First-principles data

With PBE, we obtain for cubic LiIrIn₂ [Fm3̄m, No. 225] a cell parameter a of 6.538 Å, a theoretical density of 10.19 g/cm3 and a mean nearest-neighbour (NN) spacing of 2.831 Å. Experimentally, it has a = 6.464 Å (diffraction). With PBE, we obtain for Y3Sc2AlN6 [P3m1] (P3m1 order with 29% unlike pairs) a cell parameter a of 3.301 Å, a c lattice constant of 16.03 Å, a theoretical density of 5.132 g/cm3 and a mean nearest-neighbour (NN) spacing of 2.306 Å. With PBEsol, we obtain for tetragonal Hf₄CP₄ [I4/mmm, No. 139] a cell parameter a of 4.554 Å, a c lattice constant of 20.23 Å, a theoretical density of 6.729 g/cm3, a mean nearest-neighbour (NN) spacing of 2.426 Å, a minimum distance from Hf to its nearest neighbors of 2.277 Å and a d_max from Hf to its first coordination shell of 2.516 Å. Calculations on Cu2FeSnSe4 [I-42m] (+0.5% biaxial strain in the (001) plane) with PBEsol yield a cell parameter a of 5.693 Å, a c lattice constant of 11.00 Å, a theoretical density of 5.752 g/cm3, a mean nearest-neighbour (NN) spacing of 2.403 Å, a minimum distance from Se to its nearest neighbors of 2.362 Å and a d_max from Se to its first coordination shell of 2.644 Å. Experimentally, unstrained Cu2FeSnSe4 (I-42m) has a = 5.705 Å. Experimentally, unstrained Cu2FeSnSe4 (tetragonal, I-42m) has a density of 5.6 g/cm³. With PBEsol, we obtain for rhombohedral ordered GaP₀.₄As₀.₆ [R3m, No. 160] (under uniaxial strain of +0.75% in the [112̄0] direction) a cell parameter a of 3.939 Å, a c lattice constant of 48.19 Å, a theoretical density of 4.864 g/cm3, a mean nearest-neighbour (NN) spacing of 2.392 Å, a minimum distance from Ga to its nearest neighbors of 2.356 Å and a d_max from Ga to its first coordination shell of 2.451 Å. Calculations on cinnabar-type HgSe [P3221] (-0.5% biaxial strain in the (0001) plane) with PBE+D3(BJ) yield a cell parameter a of 4.263 Å, a c lattice constant of 9.826 Å, a theoretical density of 9.007 g/cm3, a mean nearest-neighbour (NN) spacing of 2.565 Å, a minimum distance from Se to its nearest neighbors of 2.565 Å and a d_max from Se to its first coordination shell of 2.565 Å. Experiment gives unstrained HgSe (cubic, F-43m) a density of 8.21 g/cm³ (298 K). With PBE, we obtain for a freestanding sheet of ordered Sn₀.₅Ge₀.₅O a cell parameter a of 5.056 Å, a length of lattice vector b of 5.481 Å, a mean nearest-neighbour (NN) spacing of 1.993 Å, a distance between the outermost atomic planes of 2.579 Å and a d_max from Ge to its first coordination shell of 1.984 Å. Calculations on rhombohedral ordered Ga₀.₇₅Al₀.₂₅N [R3̄m, No. 166] (-0.75% biaxial strain parallel to (0001)) with PBE yield a cell parameter a of 2.962 Å, a c lattice constant of 29.33 Å, a theoretical density of 6.529 g/cm3, a mean nearest-neighbour (NN) spacing of 2.093 Å, a minimum distance from Al to its nearest neighbors of 2.061 Å and a d_max from Al to its first coordination shell of 2.061 Å. Calculations on Sn4PtSe10 [P-3m1] with r²SCAN+rVV10 yield a cell parameter a of 3.807 Å, a c lattice constant of 30.26 Å, a theoretical density of 6.380 g/cm3, a mean nearest-neighbour (NN) spacing of 2.675 Å, a minimum distance from Pt to its nearest neighbors of 2.534 Å and a d_max from Pt to its first coordination shell of 2.534 Å. Calculations on orthorhombic Au₂Cu₂In₃Sn [Pmm2, No. 25] (+0.5% biaxial strain parallel to (001)) with PBE yield a cell parameter a of 3.735 Å, a length of lattice vector b of 4.235 Å, a c lattice constant of 10.32 Å, a theoretical density of 10.01 g/cm3, a mean nearest-neighbour (NN) spacing of 2.742 Å and a minimum distance from Cu to its nearest neighbors of 2.575 Å. Calculations on MgI2 [R-3m] (-1.5% biaxial strain in the (0001) plane) with PBE+D3(BJ) yield a cell parameter a of 4.062 Å, a c lattice constant of 20.71 Å, a theoretical density of 4.681 g/cm3, a mean nearest-neighbour (NN) spacing of 2.896 Å, a minimum distance from I to its nearest neighbors of 2.896 Å and a d_max from I to its first coordination shell of 2.896 Å. In experiments on unstrained MgI2 (hexagonal, P-3m1), the density is 4.43 g/cm³. With PBE+U, we obtain for tetragonal Na₂AgMnO₃ [P4₂/mnm, No. 136] a cell parameter a of 9.070 Å and a c lattice constant of 4.616 Å. With PBE, we obtain for tetragonal Zn₃P₂ (under uniaxial strain of -2% in the [110] direction) a cell parameter a of 8.072 Å, a c lattice constant of 11.50 Å, a theoretical density of 4.576 g/cm3, a mean nearest-neighbour (NN) spacing of 2.364 Å, a minimum distance from Zn to its nearest neighbors of 2.335 Å and a d_max from Zn to its first coordination shell of 2.617 Å. Experimentally, unstrained Zn3P2 (P42/nmc) has a density of 4.485 g/cm³ (300 K, pycnometry). Experimentally, unstrained Zn3P2 (tetragonal, P42/nmc) has a = 8.113, c = 11.473 Å. With PBE, we obtain for hexagonal NbCrSi [P6̄2m, No. 189] a cell parameter a of 6.641 Å, a c lattice constant of 3.315 Å, a theoretical density of 6.807 g/cm3, a mean nearest-neighbour (NN) spacing of 2.482 Å, a minimum distance from Cr to its nearest neighbors of 2.365 Å and a d_max from Cr to its first coordination shell of 2.922 Å. In the lab, it shows a = 6.597, c = 3.354 Å (Fe2P type) and a density of 6.6 g/cm³ (Fe2P type, direct density measurement). Calculations on monoclinic MgH₄O₂Cl₂ [C2/m, No. 12] with PBE yield a cell parameter a of 8.001 Å, a length of lattice vector b of 8.492 Å, a c lattice constant of 3.719 Å, a theoretical density of 1.786 g/cm3, a mean nearest-neighbour (NN) spacing of 1.373 Å and an interaxial angle β in the conventional cell of 105.0 degrees. Experimentally, it has a = 7.389, b = 8.55, c = 3.649 Å (powder, on the paper's own axes). Calculations on HfSnS3Se [P3m1] (+2.4% uniaxial strain along [1-100]) with rev-vdW-DF2 yield a cell parameter a of 3.747 Å, a c lattice constant of 11.83 Å, a theoretical density of 5.532 g/cm3, a mean nearest-neighbour (NN) spacing of 2.591 Å, a minimum distance from S to its nearest neighbors of 2.549 Å and a d_max from S to its first coordination shell of 2.628 Å. Calculations on hexagonal ScNbN₂I₂ [P6̄m2, No. 187] with PBEsol yield a cell parameter a of 3.535 Å, a c lattice constant of 10.69 Å, a theoretical density of 6.023 g/cm3 and a mean nearest-neighbour (NN) spacing of 2.268 Å. With PBE, we obtain for tetragonal ordered Sn₀.₅Ge₀.₅O₂ [I4̄m2, No. 119] (under uniaxial strain of +1.2% in the [001] direction) a cell parameter a of 3.905 Å, a c lattice constant of 9.935 Å, a theoretical density of 5.598 g/cm3, a mean nearest-neighbour (NN) spacing of 1.949 Å, a minimum distance from Ge to its nearest neighbors of 1.894 Å and a d_max from Ge to its first coordination shell of 1.987 Å. Calculations on rhombohedral ScInGa₂O₆ [R3, No. 146] with PBEsol yield a cell parameter a of 5.221 Å, a c lattice constant of 13.79 Å, a theoretical density of 6.051 g/cm3, a mean nearest-neighbour (NN) spacing of 1.970 Å, a minimum distance from O to its nearest neighbors of 1.939 Å and a d_max from O to its first coordination shell of 2.249 Å. With PBEsol, we obtain for orthorhombic ordered Ba₀.₅Ca₀.₅HfO₃ [Pmm2, No. 25] (at 2 GPa) a cell parameter a of 4.099 Å, a length of lattice vector b of 5.801 Å, a c lattice constant of 5.872 Å, a theoretical density of 7.496 g/cm3, a mean nearest-neighbour (NN) spacing of 2.147 Å and a minimum distance from Ba to its nearest neighbors of 2.839 Å. With PBE, we obtain for CdZnTe2 [P-4m2] a cell parameter a of 4.509 Å, a c lattice constant of 6.444 Å, a theoretical density of 5.488 g/cm3, a mean nearest-neighbour (NN) spacing of 2.736 Å, a minimum distance from Cd to its nearest neighbors of 2.847 Å and a d_max from Cd to its first coordination shell of 2.847 Å. Calculations on trigonal BaGa₂H₂ [P3̄m1, No. 164] (under uniaxial strain of -3% in the [0001] direction) with r²SCAN yield a cell parameter a of 4.534 Å, a c lattice constant of 4.808 Å, a theoretical density of 5.408 g/cm3, a mean nearest-neighbour (NN) spacing of 1.872 Å, a minimum distance from Ba to its nearest neighbors of 2.681 Å and a d_max from Ba to its first coordination shell of 2.681 Å. Experiment gives unstrained BaGa2H2 (P-3m1) a = 4.529, c = 4.899 Å (diffraction). With PBEsol, we obtain for InAl2P2As [Imm2] a cell parameter a of 3.997 Å, a length of lattice vector b of 12.04 Å, a c lattice constant of 5.667 Å, a theoretical density of 3.722 g/cm3 and a mean nearest-neighbour (NN) spacing of 2.412 Å. With PBEsol, we obtain for RuNiSi4 [R-3m] a cell parameter a of 3.860 Å, a c lattice constant of 19.38 Å, a theoretical density of 5.421 g/cm3 and a mean nearest-neighbour (NN) spacing of 2.351 Å.